Computed values

| Crystal | Symmetry | Case | Method | Remark | Ionization energy [eV] | experimental value |
|---|---|---|---|---|---|---|
| BaZrP2 | R-3m | (11-20) surface, 3.9 Å film | vdW-DF-cx | - | 3.62 | - |
| CsVCl6(110) surface | F-43m | 17.7 Å thin film | DFT-LDA | - | 7.13 | - |
| plumbic oxide (PbO2) | Pnnm | (001)-oriented surface, 8.5 Å thin film | hybrid DFT (HSE06) | - | 7.67 | - |
| Bi2In2Sb2Te9 | - | two-dimensional structure | TASK | - | 5.12 | - |
| In4GaP5 | I-4 | (100) surface, 18.3 Å film | HSE03 | - | 4.82 | - |
| Pb2CdSeTe2 | Imm2 | (010) surface, 9.3 Å film | hybrid DFT (HSE06) | - | 4.74 | - |
| Sn2Si5(100) surface | C2/m | 16.4 Å thick hydrogen-passivated film | DFT-LDA | - | 4.50 | - |
| MgZn2S2Se(100) surface | Imm2 | 11.7 Å thin film | vdW-DF2 | - | 6.20 | - |
| alpha-UO3 | P-3m1 | (10-10) surface, 9.8 Å film | DFT (PBEsol) | - | 7.33 | - |
| Hf2ZrS4Se2 | C2 | sheet, 3 layers | HSEsol | - | 6.66 | - |
| UAs2 | Pnma | (010) surface, 3.8 Å film | DFT (PBEsol) | - | 5.34 | - |
| cubic Rb3Bi | Fm-3m | (110) surface, 12.6 Å film | HISS+SOC | - | 2.35 | - |
| Ba4CaTe5 | R-3m | (11-20) surface, 7.2 Å film | hybrid DFT (HSE06) | - | 4.09 | - |
| Ba4BiI5(100) surface | Immm | 10.3 Å thin film | hybrid DFT (HSE06) | - | 3.54 | - |
| pyrite-type palladium dinitride(001) surface | - | 9.7 Å thin film | HISS | - | 4.56 | - |
| Y3Sc2InN6(010) surface | Cmmm | 14.2 Å thin film | hybrid DFT (HSE06) | - | 3.88 | - |
| Ga3SeS2 | - | sheet | hybrid DFT (HSE06) | doubtful | 6.50 | - |
| Fr2TaOCl5(100) surface | I4mm | 10.6 Å thin film | DFT (PBEsol) | - | 6.68 | - |
| GaAl2P3(110) surface | Cmc2_1 | 7.6 Å thin film | optB86b-vdW | - | 5.86 | - |
| SrCrMn2F8(100) surface | Cmmm | 10.5 Å thin film | hybrid DFT (HSE06) | not the ground state | 5.22 | - |
| SrCuSF(100) surface | P4/nmm | 17.5 Å thin film | DFT (r2SCAN) | - | 3.59 | - |
| trirutile MgBi2O6(001) surface | - | 9.8 Å thin film | DFT (r2SCAN) | - | 7.05 | - |
| Hg2Zn3Se4Te(010) surface | R3m | 8.4 Å thin film | DFT-LDA | - | 5.63 | - |
| Ta2SnO6(010) surface | C2/m | 7.7 Å thin film | DFT (r2SCAN) | - | 5.77 | - |
| HfZrS2Se2 | Cm | two-dimensional structure, 1L | rVV10 | - | 5.98 | - |
| Cd3S2Te(100) surface | Imm2 | 4.3 Å thin film | hybrid DFT (HSE06) | - | 6.32 | - |
| SrSn2Te3(110) surface | Pmc2_1 | 4.0 Å thin film | r2SCAN+rVV10 | - | 5.05 | - |
| Ge2Bi2Se5(010) surface | Cm | 5.7 Å thin film | DFT (r2SCAN) | - | 4.85 | - |
| Cs2VF4(100) surface | I4/mmm | 6.3 Å thin film | hybrid DFT (HSE06) | not the ground state | 2.50 | - |
| iron(II) sulphate (FeSO4) | Pmn2_1 | (100)-oriented surface, 5.9 Å thin film | HISS | not the ground state | 8.25 | - |
| HfPtS3Se | Pm | two-dimensional structure, layer count 2 | rVV10 | doubtful | 6.30 | - |
| CaSnO3 | R-3 | (10-11) surface, 18.2 Å film | DFT (PBEsol) | - | 5.10 | CaSnO3 (Pnma): ionisation energy = 8.207 eV (film, 17 nm, in situ UPS) |